trigonal W<sub>3</sub>MoS<sub>7</sub>Te (P3m1, #156), Se atom occupying a Te lattice site, on 1 of 4 sublattice sites
functional: mBEEF
remark: doubtful: it includes the strain energy of another functional's geometry
ΔE<sub>sub</sub>: -0.96 eV

orthorhombic CaMgIn (Pnma, #62), (001) face, film thickness 17.5 Å
functional: AM05
remark: doubtful: it includes the strain energy of another functional's geometry
surface energy: 0.90 J m-2

cubic La<sub>3</sub>ScAl<sub>4</sub>O<sub>12</sub> (Im-3m, #229)
functional: GGA-PBEsol
E<sub>form</sub>: -3.32 eV atom⁻¹

CaMoO4 (I41/amd), neutral Mo vacancy, 48-atom cell
functional: DFT-LDA
total magnetization of the cell: 6 μ_B
largest local spin magnetic moment μ<sub>spin</sub>: 1.324 μ_B

monoclinic SrAuSbTe<sub>3</sub> (P2<sub>1</sub>/m, #11), (010) face, film thickness 11.0 Å
functional: mTASK
VBM depth below vacuum: 4.49 eV

AlInGa2O6 (P3_1)
functional: HSE06 hybrid DFT
median photon energy hν for optical transitions: 11.68 eV

tetragonal SrTiN<sub>2</sub> (P4/nmm, #129)
functional: r2SCAN meta-GGA
computed band-gap energy: 1.18 eV
experiment: band gap 1.63 eV (polycrystal, optical absorption edge)

orthorhombic Cr<sub>3</sub>CN (Cmcm, #63), (110) face, film thickness 10.5 Å
functional: HSE06 hybrid DFT
work function Φ: 3.96 eV